Computed values

compound	symmetry	system	measured	functional	remark	result
Sr2TaNbN2O4	P4cc	-	-	r2SCAN	-	V/N 13.3 Å3/atom
CoCu6	R-3	-	-	HISS	-	V/N 12.1 Å3/atom
orthorhombic Co2RuSi3Ti3	Amm2	-	-	BLYP	doubtful: the average over energy may be far from the value at the Fermi level itself, and can even change the other way	electronic density of states near the Fermi level (within about 0.2 eV) 0.668 states/eV per atom
orthorhombic Al2NbO8V	Pmma	-	-	r2SCAN	-	calculated direct band gap 3.327 eV
triclinic C2F6Hg2O6S2	P-1	at 1.5 GPa	C2F6Hg2O6S2 (P-1) at ambient pressure: volume 15.53 Å³/atom (diffraction)	HSE06+D3	-	V/N 13.8 Å3/atom
tetragonal CuSb3Ti2	P-4m2	-	-	mBEEF	-	electronic density of states near the Fermi level (within about 0.2 eV) 0.733 states/eV per atom
monoclinic FeNi8Pt3	P2/m	-	-	BEEF-vdW	-	electronic density of states near the Fermi level (within about 0.4 eV) 1.239 states/eV per atom; spin polarisation in the vicinity of the Fermi level -52.84 %; largest atomic spin magnetic moment 2.922 Bohr magnetons
TiNbNi2Cu2	P-3m1	-	-	PBEsol	-	formation enthalpy -0.15 eV atom⁻¹
orthorhombic BiO2SbSe	Cmmm	-2.25% biaxial strain in the (001) plane	-	LDA (VWN)	-	calculated energy gap 0.00 eV
hexagonal NbPd6V	P-6m2	-	-	r2SCAN	-	isotropic aggregate VS 2.590 km/s; elastic-constant Debye temperature TD 351.3 K
trigonal Pb2SrTe3	P-3m1	-	-	LDA	-	bulk modulus K 46 GPa
cubic Ne	Fm-3m	-	-	HSE06+D3	doubtful: the pseudopotential, basis or grid may have caused an error	V/N 18.1 Å3/atom
orthorhombic BrCl3Sn	Pmn2_1	-	-	PET-MAD-S 1.6+D3(BJ) (machine-learned potential)	-	formation enthalpy -1.13 eV atom⁻¹
tetragonal Al5Ni4Pt	P4/m	-2% biaxial strain in the (001) plane	-	rMS-RPBEl	-	calculated energy gap 0.00 eV
rhombohedral ordered Hf0.75Ti0.25Se2	R-3m	-	-	BEEF-vdW	-	strong optical absorption onset E_onset at 10 μm⁻¹ 1.240 eV; 589 nm reflectivity 37.98 %; real refractive index (589 nm) 2.656; imaginary part of the refractive index at 589 nm 1.940; real refractive index (193 nm) 1.965; imaginary part of the refractive index at 193 nm 1.833
monoclinic C7H4I2Se	P2_1/m	on the lattice of C7H4Br2Se	-	HSE06+D3(BJ)	doubtful	hole effective mass (harmonic mean over directions) 1.128 m0
orthorhombic Au2Nb	Immm	-	-	BLYP	-	calculated energy gap 0.00 eV
monoclinic Ga3Pt2Y2	C2/m	-	-	PBEsol	-	electronic density of states near the Fermi level (within about 0.2 eV) 0.602 states/eV per atom
monoclinic Se3Te2	Cc	-	-	rev-vdW-DF2	-	conduction-band effective mass 0.36 m0
tetragonal Co3Pt2Si5	P4/mmm	-	-	PET-OMat-S (machine-learned potential)	-	V/N 12.3 Å3/atom
tetragonal MnTiW	I4mm	+1% biaxial strain in the (110) plane	-	r2SCAN	-	a-axis length 3.000 Å; c-axis lattice parameter 9.503 Å; crystallographic density Dx 11.13 g/cc; mean nearest-neighbour distance 2.564 Å; shortest center-to-vertex distance in the Ti coordination polyhedron 2.601 Å; distance from Ti to its farthest first-shell neighbor 3.218 Å
Lu4SnSiS2	I-4m2	-	-	rev-vdW-DF2	-	V/N 22.4 Å3/atom
orthorhombic BrI2PbTl	Pmmm	at 1.5 GPa	-	GLLB-SC	-	conduction-band effective mass 0.59 m0
La5Ag2Sn	I4/mcm	-	-	HSE06	-	electronic density of states near the Fermi level (within about 0.4 eV) 0.966 states/eV per atom
monoclinic CCl3F3Si	C2/m	-	-	HSE06+D3(BJ)	doubtful	conduction-band effective mass 2.07 m0
Li2Au2SeS	C2/m	+1% biaxial strain in the (010) plane, other dimensions held	-	PET-MAD-S 1.6 (machine-learned potential)	-	ΔE vs. the undeformed cell 0.979 meV/atom; average of the two in-plane principal stresses (tension taken as positive) 0.601 GPa
KSmSe2	R-3m	-	-	PBEsol	-	a-axis length 4.273 Å; c-axis lattice parameter 22.47 Å; crystallographic density Dx 4.871 g/cc; mean nearest-neighbour distance 3.010 Å; shortest center-to-vertex distance in the K coordination polyhedron 3.303 Å; distance from K to its farthest first-shell neighbor 3.303 Å
rhombohedral Al6As5P	R3	-	-	HSE06	-	calculated direct band gap 2.650 eV; median optical transition energy 5.440 eV
orthorhombic BaCs2Te2	Ibam	-	-	HSE06	-	V/N 58.8 Å3/atom
tetragonal AlMnNi5	P4/mmm	-	-	HSE06	not the ground state; doubtful: it relaxed to a cell whose proportions differ from the given one's by over 8%	formation enthalpy -0.08 eV atom⁻¹
hexagonal I3Np	P6_3/m	-	-	PBEsol	not the ground state	bulk modulus K 27 GPa
Ag6SnSO8	I41/amd	-	-	r2SCAN	-	V/N 14.5 Å3/atom